Calculated properties

Formula  Symmetry  System  experiment  Functional  Average volume per atom [Å³/atom]
paraelectric LiNbO3  R-3c  at 6 GPa  LiNbO3 (R-3c) at ambient pressure: volume 10.29 Å³/atom (diffraction)  PBEsol  10.2
monoclinic Hf2ZrSiO8  Cm, no. 8  at p = 7.5 GPa  -  PET-OMat-S (machine-learned potential)  11.8